Calculated properties

compound, space group, system, expt., functional, result
hexagonal dicobalt germanide, P6_3/mmc, -, -, PET-OMat-S (machine-learned potential), average volume per atom 11.6 A^3/atom
MoRuGe, P-6m2, -, -, DFT-r2SCAN, electronic density of states near the Fermi level (within about 0.2 eV) 0.328 states/eV per atom; mean carrier speed at the Fermi energy 5.674 10⁵ m/s; modulus of rigidity (Hill average) 96.79 GPa; Young's modulus (Voigt–Reuss–Hill average) 257.3 GPa; C11 435.3 GPa; C12 273.2 GPa
chalcopyrite silver indium disulfide, I-42d, -0.5% [110] uniaxial strain, unstrained AgInS2 (I-42d): volume = 24.16 Å³/atom (diffraction), DFT-r2SCAN, average volume per atom 24.6 A^3/atom
Ag5Ni4, I4/mmm, -, -, PET-OMat-S (machine-learned potential), modulus of rigidity (Hill average) 34.69 GPa; Young's modulus (Voigt–Reuss–Hill average) 94.43 GPa; C11 143.1 GPa; C12 92.96 GPa; C13 104.2 GPa; C33 130.6 GPa